Calculated properties

formula, space group, case, lab value, method, remark, result
MgCdZn4O6, #8, "under uniaxial strain of -2.4% in the [010] direction, other dimensions fixed", -, PBE+D3(BJ), -, conduction-band effective mass 0.16 m_0
Ag2PbGeSe4, I-4, -, -, PBEsol, -, average volume per atom 27.9 A^3/atom
rutile TaO2, -, -, TaO2 (I41/a): volume 11.31 Å³/atom (diffraction), PBE, -, average volume per atom 12.0 A^3/atom
Li4NbO4, #87, -, -, PBEsol, -, average volume per atom 10.5 A^3/atom
Ag2CoSiO4, #7, -, -, PBE+U, -, average volume per atom 13.5 A^3/atom
WZ GaAs, -, -, "GaAs (zincblende, F-43m): band gap 1.5 eV", HSE06, -, calculated Eg^dir 0.934 eV
GaSe, -, sheet, -, PBE, without LO-TO splitting, ω_max(Γ) 294 cm^-1
Mg2SSe, R-3m, -2.4% biaxial strain in the (11-20) plane, -, PBEsol+D3(BJ), -, average volume per atom 17.8 A^3/atom
epsilon-TiO, -, -, -, LDA, -, structural energy difference relative to the C2/m form -68.63 meV per atom
wurtzite AlAs, -, +1.5% [0001]/[11-20] shear strain, -, GFN1-xTB (tight binding), -, ΔE vs. the undeformed cell 0.339 meV per atom; shear stress τ 0.334 GPa
Gd3Hg6Ge5, #59, -, -, PBE+U, -, maximum spin magnetic moment on a single atom 6.940 Bohr magnetons
NbSnBi, #9, -, -, SCAN, -, density of states within about 0.4 eV of the Fermi energy 0.403 states/eV per atom
wurtzite AlP, -, -, "AlP (zinc-blende, F-43m): electronic permittivity 7.5", PBE, -, lowest zone-centre optic mode frequency (negative when imaginary) 105.2 cm^-1; average high-frequency dielectric constant 8.211
CsKAgScCl6, #129, -, -, PET-MAD-S 1.6 (machine-learned potential), -, average volume per atom 28.0 A^3/atom
C54-TiSi2, -, ε_biax = -1% in the (001) plane, "unstrained TiSi2 (Fddd): band gap 0 eV (a metal, no gap)", PBEsol, -, calculated E_gap 0.00 eV
Sn4Se5S3, Cm, -, -, LDA, doubtful, conduction-band effective mass 0.38 m_0
Y2ScInN4, #160, ε_biax = -3% in the (0001) plane, -, PBEsol, -, lattice parameter a 3.252 Å; lattice parameter c 32.78 Å; D_calc 6.533 g/cm^3; average nearest-neighbor distance 2.301 Å; minimum first-shell coordination distance d_min of In 2.304 Å; first-shell In bond distance (max.) 2.329 Å
Ge3C2S2, #143, -, -, r2SCAN, -, lattice parameter a 9.757 Å; lattice parameter c 3.311 Å; D_calc 3.723 g/cm^3; average nearest-neighbor distance 1.972 Å; minimum first-shell coordination distance d_min of S 2.212 Å; first-shell S bond distance (max.) 2.344 Å
ZrTiSe2Te2, -, "sheet, +1.5% biaxial strain in its plane", -, PET-MAD-S 1.6 (machine-learned potential), without LO-TO splitting, ω_max(Γ) 257 cm^-1
Y2BiSbO7, #74, +3.6% [001]/[010] shear strain, -, CHGNet 0.3.0 (machine-learned potential), -, ΔE vs. the undeformed cell 4.359 meV per atom; shear stress τ 2.730 GPa
Hg7S5Se2, #119, -, -, PET-MAD-S 1.6+D3(BJ) (machine-learned potential), -, bulk modulus 54 GPa
RuCo3Si4, #146, -, -, r²SCAN+rVV10, -, density of states within about 0.2 eV of the Fermi energy 0.406 states/eV per atom; near-EF spin polarization -50.18 %; maximum spin magnetic moment on a single atom 0.487 Bohr magnetons
Os2P2NCl, #7, -2.25% [010] uniaxial strain, -, LDA, -, average volume per atom 13.5 A^3/atom
ZnSc2Se4, #121, -, -, PBE, -, D_calc 3.844 g/cm^3; average nearest-neighbor distance 2.523 Å; lattice parameter a 5.983 Å; lattice parameter c 11.37 Å; mean Sc-site bond distance (CN = 4) 2.588 Å
GaAl2P3, #156, with the lattice vectors of InAl2P3, -, HSE06, -, calculated Eg^dir 2.722 eV
rutile MgF2, P42/mnm, -3% uniaxial strain along [100], -, SevenNet-0 (machine-learned potential), -, ΔE vs. the undeformed cell 2.567 meV per atom; uniaxial tensile stress (negative in compression) -2.397 GPa
wurtzite GaP, #186, ε_biax = +1% in the (0001) plane, unstrained GaP (F-43m): volume 20.24 Å³/atom (diffraction), PBE, -, average volume per atom 21.2 A^3/atom
Sc3SbSeTe5, #8, -, -, PET-OMAD-S (machine-learned potential), -, bulk modulus 26 GPa
SbInNi2O6, #146, ε_biax = +2% in the (0001) plane, "unstrained SbInNi2O6 (ordered corundum derivative (Ni3TeO6 type), R3): a = 5.216, c = 14.014 Å (powder, hexagonal setting, quoted from earlier experiment)", PBEsol, -, lattice parameter a 5.308 Å; lattice parameter c 13.66 Å; D_calc 6.723 g/cm^3; average nearest-neighbor distance 2.038 Å; minimum first-shell coordination distance d_min of In 2.126 Å; first-shell In bond distance (max.) 2.285 Å
TaW2Re, F-43m, -, -, RPBE, doubtful: it includes the strain energy of another functional's geometry, E_form -0.12 eV/atom
tetragonal PbTiO3, -, ε_biax = +0.8% in the (110) plane, "unstrained PbTiO3 (P4mm): volume 12.66 Å³/atom (90 K, diffraction)", PET-MAD-S 1.6 (machine-learned potential), -, average volume per atom 13.2 A^3/atom
CoPd3Si4, Pm, +2.4% biaxial strain in the (001) plane, -, PBE, doubtful: it includes the strain energy of another functional's geometry, ΔE vs. the undeformed cell 0.255 meV per atom